Crystal & Space group & Case & Theory & Remark & Result & observed \\
\hline
LaCl$_3$ & Fm$\bar{3}$m & - & LDA & - & volume 21.0 Å^3/atom & - \\
Ta$_3$Ru$_2$Ga & P4/mmm & - & r²SCAN & - & volume 16.1 Å^3/atom & - \\
ordered Ga$_{0.5}$Al$_{0.5}$Sb & P$\bar{4}$m2 & +1.5% equibiaxial strain in (001) & LDA & - & strain energy 3.474 meV/atom; mean biaxial stress (tension positive) 1.294 GPa & - \\
Ca4SO3 & Pm-3m & - & LDA & - & orientationally averaged effective hole mass (harmonic average) 0.658 m0 & - \\
KMgP & P4/nmm & - & LDA & - & volume 23.9 Å^3/atom & - \\
zinc-blende ZnS & - & -1.5% equibiaxial strain in (001) & GGA-PBEsol & without LO-TO splitting & ω$_{max}$(Γ) 290 1/cm & unstrained ZnS (F-43m): highest zone-centre phonon = 276.9 cm⁻¹ (inelastic neutron scattering at room temperature) \\
InAlP2 & P-4m2 & +0.8% biaxial strain in the (100) plane & GGA-PBEsol & - & compression modulus 73 GPa & - \\
ScInN2 & R-3m & - & GGA-PBEsol & - & cell length a 3.231 Å; cell parameter along the c axis 31.36 Å; mass density 6.599 g/cm3; average nearest-neighbor distance ⟨d$_{NN}$⟩ 2.264 Å & - \\
hexagonal InGaO$_3$ & - & - & GGA-PBEsol & - & cell length a 3.329 Å; cell parameter along the c axis 12.06 Å; mass density 6.672 g/cm3; average nearest-neighbor distance ⟨d$_{NN}$⟩ 1.992 Å; shortest Ga nearest-neighbour distance 1.922 Å; longest center-to-vertex distance in the Ga coordination polyhedron 1.963 Å & a = 3.31, c = 12.039 Å (database record of J. Inorg. Nucl. Chem. 30) \\
AgCuAl & P3m1 & - & GGA-PBEsol & - & directionally averaged resistivity–mean free path product 9.054 10⁻¹⁶ Ω m²; ρ$_{0λ}$ within the basal plane 8.986 10⁻¹⁶ Ω m²; c-axis resistivity–mean free path product 9.193 10⁻¹⁶ Ω m²; ν$_{VRH}$ 0.353; longitudinal wave speed c$_L$ in a polycrystal 4.789 km/s; transverse sound velocity v$_t$ of the polycrystalline aggregate 2.282 km/s & - \\
rock-salt HfC & - & - & r²SCAN & - & volume 12.5 Å^3/atom & - \\
AlN & - & - & GGA-PBEsol & without LO-TO splitting & ω$_{max}$(Γ) 714 1/cm & AlN (F-43m): highest zone-centre phonon = 646 cm⁻¹ (film, infrared spectroscopic ellipsometry) \\
rock-salt ScN & - & at 1.5 gigapascals & PET-OMAD-S (machine-learned potential) & - & longitudinal wave speed c$_L$ in a polycrystal 9.741 km/s; transverse sound velocity v$_t$ of the polycrystalline aggregate 6.141 km/s; Debye temperature from elastic constants 903.5 K & ScN (Fm-3m) at ambient pressure: Debye temperature = 721 K \\
NaCl-type LaP & - & at 8 gigapascals & LDA & - & C$_{44}$ 28.47 GPa; ν$_{VRH}$ 0.299; longitudinal wave speed c$_L$ in a polycrystal 5.556 km/s; transverse sound velocity v$_t$ of the polycrystalline aggregate 2.973 km/s; Debye temperature from elastic constants 342.2 K & - \\
NbVMo & I4mm & - & GGA-PBEsol & - & volume 15.2 Å^3/atom & - \\
zinc-blende GaP & F-43m & -2.25% biaxial strain in the (001) plane & PBE+D3(BJ) & - & effective mass of electrons 0.32 m0 & GaP (F-43m): electron mass = 0.25 m_e (n-type, cyclotron mass, B along [100], pulsed-field cyclotron resonance) \\
GaBNP & P3m1 & - & HSE & - & calculated smallest valence-to-conduction band gap at the same k-point 1.455 eV & - \\
TiTaW$_2$ & P4mm & - & r²SCAN & - & volume 16.5 Å^3/atom & - \\
NaN3 & R-3m & at 3 GPa & r²SCAN & - & ΔV/V$_0$ -8.733 % & - \\
NbRuRhAl & P4mm & - & GGA-PBEsol & - & lowest zone-center optical phonon frequency (negative if imaginary) 135.0 1/cm & - \\
wurtzite CdSe & P6$_3$mc & at 1.5 gigapascals & GGA-PBEsol & without LO-TO splitting & ω$_{max}$(Γ) 193 1/cm & - \\
breithauptite (NiSb) & P63/mmc & +3% uniaxial strain along [0001], other dimensions held & GGA-PBEsol & - & room-temperature resistivity 9.2 μΩ-cm & - \\
fcc La & - & +2% biaxial strain parallel to (001), zero out-of-plane strain & GGA-PBEsol & doubtful & strain energy 6.245 meV/atom & - \\
rhombohedral MoB$_2$ & - & +0.5% equibiaxial strain in (0001) & GGA-PBEsol & - & relative change in the (0001) interplanar spacing -0.244 % & - \\
CsCl-type CsBr & Pm-3m & - & GGA-PBEsol & - & volume 38.3 Å^3/atom & - \\
LiI & Cmcm & - & GGA-PBEsol & - & calculated smallest valence-to-conduction band gap at the same k-point 4.174 eV & LiI (Fm-3m): band gap = 6.0 eV \\
Ag & - & -2% equibiaxial strain in (001) & PET-OMat-S (machine-learned potential) & - & volume 17.7 Å^3/atom & unstrained Ag (Fm-3m): volume = 17.06 Å³/atom (diffraction) \\
α-AlF3 & R-3c & - & GGA-PBEsol & - & lowest zone-center optical phonon frequency (negative if imaginary) 97.41 1/cm; directionally averaged lattice thermal conductivity κ$_L$ at 300 K 17.26 W m⁻¹ K⁻¹; basal-plane (⊥ c) lattice thermal conductivity at T = 300 K 15.64 W m⁻¹ K⁻¹; c-axis lattice thermal conductivity at 300 K 20.49 W m⁻¹ K⁻¹; κ$_l$,avg (300 K, no isotope scattering) 17.26 W m⁻¹ K⁻¹ & AlF3 (phase not stated): thermal conductivity = 0.31 W/(m K) (cross-plane, 0.194-0.544 um film on sapphire) \\
fluorite CdF$_2$ & - & - & GGA-PBEsol & - & C$_{44}$ 21.74 GPa; ν$_{VRH}$ 0.368; longitudinal wave speed c$_L$ in a polycrystal 4.888 km/s; transverse sound velocity v$_t$ of the polycrystalline aggregate 2.233 km/s; Debye temperature from elastic constants 317.9 K & C44 = 21.8 GPa, Poisson's ratio = 0.358 (fluorite, 295 K, Hill average of single-crystal constants, ultrasonic pulse), longitudinal speed of sound = 4.838 km/s (fluorite, 295 K, Hill average of single-crystal constants, ultrasonic pulse), transverse speed of sound = 2.26 km/s (fluorite, 295 K, Hill average of single-crystal constants, ultrasonic pulse), Debye temperature = 317 K (CaF2 type, 298 K, diffraction, X-ray Debye-Waller factors) \\
rock-salt NbC & Fm$\bar{3}$m & +0.8% equibiaxial strain in (111) & GGA-PBEsol & - & lowest zone-center optical phonon frequency (negative if imaginary) 529.5 1/cm & - \\
AlB2-type ScB$_2$ & - & at 6 gigapascals & r²SCAN & - & D(E) averaged from about 0.2 eV below to about 0.2 eV above E$_F$ 0.275 states/eV per atom; average electron speed at the Fermi level 6.391 10⁵ m/s; directionally averaged bare plasma frequency 5.677 eV; free-carrier plasma energy in the ab plane 5.816 eV; c-axis unscreened plasma energy 5.388 eV; directionally averaged resistivity–mean free path product 10.34 10⁻¹⁶ Ω m² & - \\
RuIr & P4/mmm & - & LDA & - & formation energy -0.03 eV atom⁻¹ & - \\